DFT results

monoclinic Te2O2SeS (space group Pm); BEEF-vdW (remark: doubtful: it relaxed to a cell whose proportions differ from the given one's by over 8%); cell volume per atom: 24 Å³/atom
monoclinic K2CaIBr3 (space group Cm), under uniaxial strain of +1% in the [010] direction; r²SCAN; lattice parameter a: 13.77 Å; lattice parameter b: 4.389 Å; c: 9.339 Å; crystallographic density Dx: 3.259 g/cc; average nearest-neighbor distance: 3.058 Å; minimum first-shell distance around I: 3.108 Å
hexagonal BaSr3O4 (space group P6_3/mmc); GGA-PBEsol; cell volume per atom: 18 Å³/atom
orthorhombic ZrMo3CN (space group Imm2); GGA-PBEsol; lowest optical-branch frequency at the BZ center (negative for an imaginary mode): 130.6 cm-1; electron-phonon coupling strength λ: 0.597; electron mean free path λ (300 K): 3.596 nm
orthorhombic GaAl3Sb4 (space group Pmm2); GW (G₀W₀@HSE06); calculated energy gap: 1.6 eV
GeSi3 (space group P2/m), -1% biaxial strain in the (010) plane; HSE06; calculated energy gap: 0.7 eV
rhombohedral In5N3As2 (space group R3m); rev-vdW-DF2; density of states within about 0.2 eV of the Fermi energy: 0.162 states/eV per atom
Sr4CdS5 (space group I4/mmm); GGA-PBEsol; directional harmonic mean hole mass ⟨1/mh*⟩⁻¹: 0.623 mₑ; Hill-averaged shear modulus GH: 32.96 GPa; Young's modulus E in the Hill approximation: 82.55 GPa; c11: 96.53 GPa; c12: 44.41 GPa
orthorhombic Hf2MoN (space group Immm); LDA; density of states within about 0.2 eV of the Fermi energy: 0.677 states/eV per atom; average electron speed at the Fermi level: 3.048 10⁵ m/s
tetragonal Ta3NbRh4 (space group I4/mmm); r²SCAN; crystallographic density Dx: 13.93 g/cc; average nearest-neighbor distance: 2.783 Å; lattice parameter a: 5.708 Å; c: 7.666 Å; average distance from the Nb site to its 12 nearest neighbors: 2.807 Å
NiZrO3 (space group R-3); GGA-PBEsol; cell volume per atom: 11 Å³/atom
powellite (CaMoO4); r²SCAN; calculated minimum direct band gap: 3.806 eV [measured: band gap 3.79 eV (tetragonal scheelite, powder, UV-vis diffuse reflectance)]
orthorhombic In3SbTe2 (space group Immm), at 1.5 GPa; r2SCAN+SOC; cell volume per atom: 29 Å³/atom
BaSrAg (space group I4mm); HSE06 (remark: without LO-TO splitting); highest optical phonon frequency at Γ: 98 cm-1
MAX-phase Nb2GaC, (0001) plane strained biaxially by +1.5%; HSE06; density of states within about 0.2 eV of the Fermi energy: 0.351 states/eV per atom; energy relative to the unstrained structure: 4.745 meV atom⁻¹; ⟨σ∥⟩ (tension positive): 3.398 GPa
cubic CaAu5 (space group F-43m); r²SCAN; crystallographic density Dx: 14.38 g/cc; average nearest-neighbor distance: 2.910 Å; lattice parameter a: 7.794 Å; average distance from the Ca site to its 16 nearest neighbors: 3.268 Å [measured: a = 7.747 Å (powder)]
tetragonal Ca3CuAg2 (space group P4/mmm); HSE06; density of states within about 0.2 eV of the Fermi energy: 0.642 states/eV per atom; Hill-averaged shear modulus GH: 12.69 GPa; Young's modulus E in the Hill approximation: 33.79 GPa; c11: 49.52 GPa; c12: 26.22 GPa; c13: 26.12 GPa
tetragonal V5Mo2 (space group I4/mmm), at 5 GPa; AM05; calculated energy gap: 0.0 eV
hexagonal W3Te4 (space group P6_3/m); r²SCAN; cell volume per atom: 24 Å³/atom
CaCO3 (space group Imm2); LDA; formation enthalpy: -2.6 eV atom⁻¹ [measured: CaCO3 (calcite, R-3c): formation enthalpy -1206.9 kJ/mol (298 K)]
tetragonal NbNi2Al3 (space group P4/mmm); r²SCAN; crystallographic density Dx: 6.046 g/cc; average nearest-neighbor distance: 2.534 Å; lattice parameter a: 2.859 Å; c: 9.787 Å; average distance from the Nb site to its 12 nearest neighbors: 2.864 Å
monoclinic Ca2Ta2O7 (space group C2/m); r2SCAN+D3(BJ); highest zone-center phonon frequency of the computed cell: 912.0 cm-1
GeSi7 (space group P-43m), +2.4% uniaxial strain along [111]; Tersoff (force field); energy relative to the unstrained structure: 5.982 meV atom⁻¹; uniaxial stress σ (positive in tension): 3.923 GPa
cubic CoAl2 (space group Fm-3m); PET-OMAD-S (machine-learned potential); bulk elastic modulus: 113 GPa
PdTeSe (space group P3m1); PET-OMAD-S (machine-learned potential); cell volume per atom: 21 Å³/atom
trigonal GaB3As3Sb (space group P3m1); optB88-vdW; formation enthalpy: 0.2 eV atom⁻¹
scheelite SrWO4 (space group I41/a); r2SCANh; calculated minimum direct band gap: 5.774 eV
tetragonal EuRhGa (space group P4/nmm); LDA; density of states within about 0.2 eV of the Fermi energy: 1.209 states/eV per atom; spin polarisation of the electronic states near the Fermi level: 75.91 %; maximum local spin moment: 6.684 Bohr magnetons
Mg5SSe4 (space group Immm), at 8 GPa; r²SCAN (remark: without LO-TO splitting); highest optical phonon frequency at Γ: 354 cm-1
SrMg2N2 (space group P-3m1), -1% biaxial strain in the (0001) plane; PET-OMAD-S+D3(BJ) (machine-learned potential); energy relative to the unstrained structure: 2.138 meV atom⁻¹; ⟨σ∥⟩ (tension positive): -2.548 GPa
trigonal Cs2LiScCl6 (space group P-3m1); r2SCAN-L; electron band mass: 3.39 mₑ
CrZnSn2O6 (space group R3); HSE06; net magnetic moment μ: 0.4 μB/atom